Computed values

Task: estimate the r2SCAN+D3(BJ) result for a free-standing 2D crystal of HfTeSe$_{4}$ (No. 12) (3-layer stack).
Answer: cleaving energy 0.3 J/m²

Task: estimate the HSE06 result for a neutral interstitial hydrogen atom (H$_\text{i}$) in Al$_{5}$RuTaTi (No. 123) (supercell size: 32 atoms).
Answer: electronic DOS in a window of about ±0.4 eV centered on the Fermi energy 0.431 states/eV per atom

Task: estimate the r2SCAN result for NaSiGe$_{5}$ (No. 36) (remark: doubtful: the cell and its end members may not have kept one structure).
Answer: energy of mixing ΔE$_{mix}$ (reference states: NaSi$_{6}$ and NaGe$_{6}$, both in space group Cmcm) 12.64 meV atom⁻¹

Task: estimate the HSE06 result for the (110) surface of K2Pd2CoS4 (Fmmm) (7.9 Å film).
Answer: ionization potential (IP) 4.7 eV

Q: What does r2SCAN give for neutral thallium on the rubidium site (TlRb) in Tl$_{3}$RbI$_{4}$ (No. 65) (vs. pure elements, 32 atoms/cell) (remark: doubtful: it includes the strain energy of another functional's geometry)?
A: The E$_{form}$ is 1.8 eV.

Q: What does r2SCAN+D3(BJ)-ATM give for a (010)-oriented surface of CdAg$_{2}$SiSSe$_{3}$ (No. 8) (8.2 Å thick)?
A: The ionization potential (IP) is 6.0 eV.

Q: What does PBEsol+DMFT give for a neutral vacancy on the scandium sublattice (VSc) in MnSc$_{3}$Mg$_{2}$S$_{8}$ (No. 166) (supercell size: 28 atoms)?
A: The largest persistent d-electron local moment in the paramagnet is 3.151 μ_B and the maximum equal-time d-shell moment is 3.393 μ_B.

Q: What does LDA give for Mo substituting for Ti (next to 3 Ni and 11 Ti) in Ti13Ni2 (P-1) (3.85% Mo)?
A: The electronic DOS in a window of about ±0.4 eV centered on the Fermi energy is 1.334 states/eV per atom.

Task: estimate the r2SCAN+D3(BJ) result for a sheet of GaAlSeS (P3m1) (4 layers).
Answer: cleaving energy 0.3 J/m²

Q: What does PBEsol give for V6BC3 (C2/m)?
A: The volume per atom is 10 Å³ per atom.

Q: What does PBEsol give for platinum on the nickel site (PtNi) in Al$_{4}$NiRu$_{3}$ (No. 139) (1 out of 4)?
A: The electronic DOS in a window of about ±0.4 eV centered on the Fermi energy is 0.456 states/eV per atom.

Task: estimate the PBEsol+SOC result for Ni$_{2}$TbB$_{2}$C (No. 139).
Answer: theoretical bandgap energy 0.0 eV

Task: estimate the LDA result for Ag7PdAl (Imm2) (remark: doubtful: it includes the strain energy of another functional's geometry).
Answer: enthalpy of formation -0.1 eV/atom

Q: What does N12 give for ordered CsLiCd$_{0.5}$Hg$_{0.5}$Se$_{2}$ (No. 21)?
A: The polycrystalline longitudinal sound velocity is 2.718 km s⁻¹, the polycrystalline shear wave velocity is 1.569 km s⁻¹ and the Debye temperature from elastic wave velocities is 169.8 K.

Q: What does PBEsol give for the (110) surface of Sr4Mg3Zn2 (C2/m) (4.3 Å film)?
A: The electron work function is 2.6 eV.

Task: estimate the PBEsol result for a film, in (001) orientation, of Al$_{2}$Cr (around 12 Å in thickness).
Answer: electronic DOS in a window of about ±0.2 eV centered on the Fermi energy 0.655 states/eV per atom, DOS spin polarization near E$_{F}$ 22.03 % and largest on-site spin moment 2.853 μ_B

As measured, In2ZnSe4 (I-4) has a volume of 26.60 Å³/atom (diffraction).
Q: What does HSE06 give for In$_{2}$ZnSe$_{4}$ (No. 111)?
A: The volume per atom is 28 Å³ per atom.

Task: estimate the MS2 result for Rh$_{2}$Ru (No. 164).
Answer: electronic DOS in a window of about ±0.4 eV centered on the Fermi energy 1.070 states/eV per atom

Experimentally, SnSe2 (P-3m1) has a band gap of 1.0 eV (n-type).
Task: estimate the HSE06+D3(BJ) result for 1T-SnSe$_{2}$.
Answer: theoretical bandgap energy 1.3 eV

Q: What does PBEsol give for the (110) surface of La2AgCu (P4/mmm) (10.5 Å film) (remark: doubtful)?
A: The electronic DOS in a window of about ±0.2 eV centered on the Fermi energy is 1.073 states/eV per atom.

Q: What does PBEsol give for CaPt3P (I4mm)?
A: The lowest Γ-point phonon frequency excluding acoustic modes (imaginary reported as negative) is 93.02 cm-1.

Q: What does r2SCAN give for a film, in (11$\bar{2}$0) orientation, of TiSe (approx. thickness 8 Å, S instead of the outermost Se)?
A: The electron work function is 3.5 eV.

Q: What does HSE06+D3(BJ) give for chlorine on the fluorine site (ClF) (site 4 of 6) in Bi$_{2}$BaF$_{12}$ (No. 2) (1 out of 24) (remark: doubtful: it includes the strain energy of another functional's geometry)?
A: The ΔE$_{sub}$ is 1.6 eV.

Task: estimate the optB88-vdW result for AgIrLa$_{2}$ (No. 166) (remark: doubtful).
Answer: electronic DOS in a window of about ±0.2 eV centered on the Fermi energy 0.410 states/eV per atom

Task: estimate the PET-OMat-S (machine-learned potential) result for Ni$_{7}$Pd (No. 166).
Answer: enthalpy of formation 0.0 eV/atom

Q: What does r2SCAN give for aluminum on the molybdenum site (AlMo) in D019 Co$_{3}$Mo (1 out of 6)?
A: The ΔE$_{sub}$ is -0.6 eV.

Q: What does HSE06 give for CuAgAsO$_{4}$ (No. 82) (remark: doubtful: it relaxed to a cell whose proportions differ from the given one's by over 8%)?
A: The net magnetic moment μ is 0.1 μB per atom.

Q: What does PBEsol give for the (001) surface of Ir2Rh (I4/mmm) (11.4 Å film)?
A: The electron work function is 5.7 eV.

Task: estimate the r2SCAN result for lutetium on the lanthanum site (LuLa) in Rh$_{2}$Ti$_{2}$La (No. 139) (1 out of 5).
Answer: electronic DOS in a window of about ±0.4 eV centered on the Fermi energy 0.872 states/eV per atom

Task: estimate the HISS result for a (110)-oriented surface of Ag$_{5}$La$_{4}$Sr (No. 123) (5.3 Å thick) (remark: doubtful: it includes the strain energy of another functional's geometry).
Answer: surface energy γ 0.7 J/m²

Task: estimate the r2SCAN result for a (001)-oriented surface of CaLiSb (No. 62) (8.2 Å thick).
Answer: ionization potential (IP) 3.0 eV

Q: What does PBEsol give for Sn$_{4}$Ir$_{4}$In$_{2}$Ca (No. 121)?
A: The bulk modulus B$_{0}$ is 131 GPa.